First-principles data

PET-OMAD-S (machine-learned potential) gives fcc La (space group Fm-3m) an average volume per atom of 33.8 Å³ per atom. Measurements on it find a volume of 37.30 Å³/atom (diffraction). PBEsol predicts that Li (space group Fm-3m) has an average volume per atom of 20.2 Å³ per atom. Measurements on it find a volume of 21.35 Å³/atom (diffraction). PET-OMAD-S (machine-learned potential) gives BeAlNi₂ (space group Fm3̄m, No. 225) an average volume per atom of 10.3 Å³ per atom. MACE-MPA-0 (machine-learned potential) predicts that LaPt₂B₂C (space group I4/mmm, No. 139) has an average volume per atom of 13.7 Å³ per atom. PBE+D3 predicts that frankdicksonite (BaF₂) has an average volume per atom of 20.6 Å³ per atom. In experiments on BaF2 (Fm-3m), the volume is 19.86 Å³/atom (diffraction). MACE-MPA-0 (machine-learned potential) gives Be (space group P6₃/mmc, No. 194) (uniaxial strain ε = +1.2% along [0001]) an average volume per atom of 7.8 Å³ per atom. Measurements on unstrained Be (P63/mmc) find a volume of 8.11 Å³/atom (diffraction). PET-MAD-S 1.6 (machine-learned potential) gives CaCd₂As₂ (space group P3̄m1, No. 164) an average volume per atom of 24.2 Å³ per atom. Experimentally, CaCd2As2 (P-3m1) has a volume of 23.99 Å³/atom (diffraction). PET-OMAD-S (machine-learned potential) gives Be3ZnSe4 (space group P-43m) an average volume per atom of 18.2 Å³ per atom.